Computed values

Compound & Space group & System & experimental value & Method & Remark & Result \\
\hline
CaCuAlP2 & P3m1, #156 & - & - & HSE & - & theoretical band gap 0.47 eV \\
K2AgAs & Cmcm, #63 & - & - & HSEsol & - & formation energy -0.44 eV per atom \\
K2AuBi & Cmcm, #63 & - & - & r2SCAN+rVV10 & - & volume 34.2 Å³ per atom \\
LaPaO4 & P4/mmm, #123 & - & - & r²SCAN & - & density 8.57 g/cm³; energy above competing phases 41 meV/atom; cohesive energy 7.56 eV/atom \\
Li2ZnBe2Se4 & P-4m2 & - & - & r2SCANh & - & formation energy -1.01 eV per atom \\
CaEu2H6 & P-62m & - & - & GGA-PBEsol & - & energy to lift an f electron into the empty bands, in the Hubbard-I limit 1.2 eV \\
Ag2PS3 & P-31m, #162 & - & Ag2PS3 (P212121): volume = 20.21 Å³/atom (diffraction) & r2SCAN+D4 & - & volume 22.4 Å³ per atom \\
CsMnF4 & Pmma, #51 & - & - & r2SCAN+U & - & theoretical least direct gap 2.07 eV \\
NiVO3 & C2/m, #12 & - & - & HSE & - & theoretical least direct gap 3.82 eV \\
LiMoN2 & R3m, #160 & - & - & r²SCAN & the magnetic order is undecided & net magnetic moment 0.07 μB per atom \\
Na2LiAl2P3 & C222_1, #20 & - & - & HSE & - & theoretical least direct gap 1.72 eV \\
Tl3SeF & R3c, #161 & - & - & vdW-DF-cx & - & formation energy -0.81 eV per atom \\
PrCo4B & P6/mmm & - & - & r²SCAN & - & density 8.26 g/cm³ \\
Mg2Ir5SiB2 & P4/mbm & - & - & GGA-PBE & - & density 13.68 g/cm³; energy above competing phases -99 meV/atom; cohesive energy 6.26 eV/atom; states at Fermi level 0.12 per eV per atom \\
MnNiPtCu & Pmmm, #47 & - & - & GGA-PBE & - & largest atomic moment 3.57 μB; magnetisation 0.97 T; size of the spin polarisation at Fermi level 55 %; lead of parallel spins over the best other order 28 meV per magnetic atom \\
AgBiOS & P4/nmm, #129 & - & - & r2SCAN+rVV10 & - & shear modulus 38 GPa; Young's modulus 101 GPa \\
Tl2Pt3SeS3 & Pm & - & - & r2SCAN+rVV10 & - & net magnetic moment 0.00 μB per atom \\
Cs2MnTiBr6 & P4/mmm, #123 & - & - & r2SCAN+U+rVV10 & - & largest atomic moment 4.53 μB; magnetisation 0.00 T; lead of parallel spins over the best other order -18 meV per magnetic atom \\
GdLuS3 & Pnma, #62 & - & - & r²SCAN & - & volume 23.0 Å³ per atom \\
S2O3F4 & P1, #1 & - & - & r2SCAN+D4 & - & volume 14.8 Å³ per atom \\
NaMnTe2 & P3_121, #152 & - & - & r²SCAN & - & formation energy -0.65 eV per atom \\
FeB3 & C2/m & - & - & r²SCAN & - & formation energy -0.09 eV per atom \\
Ti7F27 & P1 & - & - & r2SCAN+U & the magnetic order is undecided & net magnetic moment 0.03 μB per atom \\
KNH2 & P2_1/m, #11 & gap: G0W0, wavelength: 589, thickness: 500 & - & an independent-particle absorption spectrum (r2SCAN, shifted to G0W0's gap) & - & theoretical height of the onset of absorption above the band gap 0.01 eV; refractive index at 589 nm 1.54; birefringence at 589 nm 0.069 \\